formula	symmetry	system	functional	result	experimental value
intermetallic FeNi$_{2}$	I4/mmm	(001) plane strained biaxially by +0.8%	PBEsol	computed VBM–CBM gap 0.00 eV	-
low cristobalite (silica)	-	-	non-SCC DFTB (tight binding)	volume per atom 13.5 Å³ per atom	volume = 14.40 Å³/atom (338 K, diffraction)